{"formula": "BiSbI6", "case": "2D sheet, uniaxial ε = +2% along the shortest lattice translation", "xc": "PET-OMat-S (machine-learned potential)", "elastic strain energy [meV atom⁻¹]": 0.786, "2D uniaxial stress σ (positive in tension) [N/m]": 0.188}
{"formula": "In2GaAlSe6", "sg": "P-6m2", "xc": "PBE+D4", "formation enthalpy [eV/atom]": -0.46}
{"formula": "LiNCO", "sg": "R3m", "xc": "DFT-PBEsol", "mass density [g/cm^3]": 1.901, "⟨dNN⟩ [Å]": 1.438, "lattice parameter along the a axis [Å]": 3.223, "unit-cell edge length c [Å]": 14.26, "average of the 6 shortest interatomic distances from the Li site [Å]": 2.199}
{"formula": "Pt2Mo-type VNi2", "sg": "Immm", "case": "at 1.5 GPa", "xc": "TPSS", "density of states N(E) averaged over approximately EF ± 0.2 eV [states/eV per atom]": 0.884, "average electron speed at the Fermi level [10⁵ m/s]": 3.397}
{"formula": "K2Li8TaNbO10", "sg": "P1, No. 1", "case": "biaxial ε∥ = +0.8%, (010) plane", "xc": "DFT (r2SCAN)", "computed minimum direct band gap [eV]": 4.623}
{"formula": "Ti10Ge5Si", "sg": "Amm2", "xc": "PET-OMAD-S (machine-learned potential)", "VRH shear modulus G [GPa]": 71.34, "modulus of elasticity (Hill average) [GPa]": 180.9, "ν (Hill average)": 0.268, "longitudinal wave velocity of the polycrystalline aggregate [km s⁻¹]": 6.228, "aggregate shear-wave velocity VS [km s⁻¹]": 3.506, "Debye temperature (elastic) [K]": 465.2}
{"formula": "rutile-type silicon dioxide", "expt.": "formation enthalpy = -874.4 kJ/mol (stishovite, 298 K)", "xc": "DFT (LDA)", "formation enthalpy [eV/atom]": -3.18}
{"formula": "TiMo3S5Te3", "sg": "P3m1", "xc": "DFT-PBE", "density of states N(E) averaged over approximately EF ± 0.4 eV [states/eV per atom]": 0.325, "max. atomic spin moment ms [μB]": 0.001, "spin polarization P close to the Fermi level [%]": 5.93}
{"formula": "La2MnSnO6", "sg": "Fm-3m", "case": "at 10 GPa", "xc": "DFT-PBE", "max. atomic spin moment ms [μB]": 3.575}
{"formula": "NbTiSe3Te", "sg": "P3m1", "case": "-1.5% biaxial strain in the (0001) plane", "xc": "rev-vdW-DF2", "V/N [Å³ per atom]": 22.2}
{"formula": "Sn2ZrNbO6", "sg": "Pmm2, No. 25", "xc": "optB88-vdW", "density of states N(E) averaged over approximately EF ± 0.2 eV [states/eV per atom]": 0.240}
{"formula": "gallium(II) selenide (GaSe)", "case": "2D sheet, uniaxial ε = +1.6% along the shortest lattice translation", "xc": "DFT-PBEsol", "remark": "without LO-TO splitting", "highest optical phonon frequency at Γ [cm-1]": 310}
{"formula": "PrAlGe", "sg": "I4_1md, No. 109", "expt.": "volume = 22.07 Å³/atom (diffraction)", "xc": "DFT (r2SCAN)", "V/N [Å³ per atom]": 23.0}
{"formula": "LiBiTiSnO6", "sg": "R3, No. 146", "case": "uniaxial [11-20] strain of +2.25%", "xc": "DFT-PBEsol", "electron effective mass [m_e]": 2.05}
{"formula": "scrutinyite-type stannic oxide", "expt.": "SnO2 (P42/mnm): electron mass = 0.3 m_e (density-of-states)", "xc": "DFT (r2SCAN)", "electron effective mass [m_e]": 0.21}
{"formula": "HfTi3O8", "sg": "Cmmm, No. 65", "case": "ε_biax = +1% in the (001) plane, all other strains zero", "xc": "hybrid DFT (HSE06)", "computed VBM–CBM gap [eV]": 3.48}
{"formula": "AlGaO3", "sg": "R32, No. 155", "xc": "DFT (r2SCAN)", "formation enthalpy [eV/atom]": -2.66}
{"formula": "RbKH4N2", "sg": "Pm, No. 6", "xc": "DFT (r2SCAN)", "remark": "doubtful", "orientationally averaged effective hole mass (harmonic average) [m_e]": 1.829}
{"formula": "RbZn4As3", "sg": "P4/mmm, No. 123", "case": "biaxial ε∥ = +1.5%, (001) plane", "xc": "DFT (r2SCAN)", "remark": "without LO-TO splitting", "highest optical phonon frequency at Γ [cm-1]": 224}
{"formula": "Cd5Zn2SSe6", "sg": "R3m, No. 160", "case": "biaxial ε∥ = +1.5%, (10-10) plane", "xc": "DFT-PBEsol", "electron effective mass [m_e]": 0.06}
{"formula": "PtTe2", "case": "sheet, +2.25% uniaxial strain along a shortest lattice vector, other dimensions held", "xc": "PBE0@PBE", "ionization potential [eV]": 5.38}
{"formula": "RbZnScN2", "sg": "P-4m2", "xc": "MACE-MPA-0 (machine-learned potential)", "minimum optical phonon frequency ω_min at the Γ point (imaginary modes negative) [cm-1]": 46.75}
{"formula": "WRuIr2O8", "sg": "Cmmm, No. 65", "case": "biaxial ε∥ = -0.5%, (010) plane", "xc": "DFT (r2SCAN)", "computed VBM–CBM gap [eV]": 0.00}
{"formula": "wurtzite MgSe", "sg": "P63mc", "xc": "DFT-PBE", "elastic modulus C33 [GPa]": 69.30, "elastic modulus C44 [GPa]": 14.67, "ν (Hill average)": 0.343, "longitudinal wave velocity of the polycrystalline aggregate [km s⁻¹]": 4.567, "aggregate shear-wave velocity VS [km s⁻¹]": 2.232, "Debye temperature (elastic) [K]": 249.2}
{"formula": "Ag2Cu3NiSn2", "sg": "Amm2", "case": "+2% biaxial strain in the (001) plane, other dimensions held", "xc": "DFT-PBEsol", "density of states N(E) averaged over approximately EF ± 0.2 eV [states/eV per atom]": 0.416, "mean in-plane stress σ∥ (positive = tensile) [GPa]": 4.902}
{"formula": "chalcopyrite copper gallium selenide", "sg": "I-42d, No. 122", "case": "uniaxial [110] strain of +0.5%", "expt.": "unstrained CuGaSe2 (I-42d): band gap = 1.7 eV (experimental value quoted from Samanta)", "xc": "PBE+rVV10L", "computed VBM–CBM gap [eV]": 0.17}
{"formula": "TiAl3", "sg": "Cmmm", "xc": "optB88-vdW", "V/N [Å³ per atom]": 16.3}
{"formula": "ZrTaF6", "sg": "Fm-3m, No. 225", "xc": "DFT-PBE", "V/N [Å³ per atom]": 18.2}
{"formula": "ZrSnSe4", "case": "2D sheet", "xc": "hybrid DFT (HSE06)", "work function Φ [eV]": 6.31}
{"formula": "RuFe5Pt2", "sg": "Cmmm, No. 65", "xc": "DFT (r2SCAN)", "density of states N(E) averaged over approximately EF ± 0.2 eV [states/eV per atom]": 0.968, "spin polarization P close to the Fermi level [%]": -46.70, "max. atomic spin moment ms [μB]": 3.089}
{"formula": "hcp copper", "case": "biaxial ε∥ = +2.4%, (11-20) plane", "expt.": "unstrained Cu (Fm-3m): volume = 11.60 Å³/atom (diffraction)", "xc": "GFN1-xTB (tight binding)", "V/N [Å³ per atom]": 14.3}
{"formula": "La2PbTiO6", "sg": "P4/mmm, No. 123", "xc": "MACE-MPA-0 (machine-learned potential)", "minimum optical phonon frequency ω_min at the Γ point (imaginary modes negative) [cm-1]": -246.5}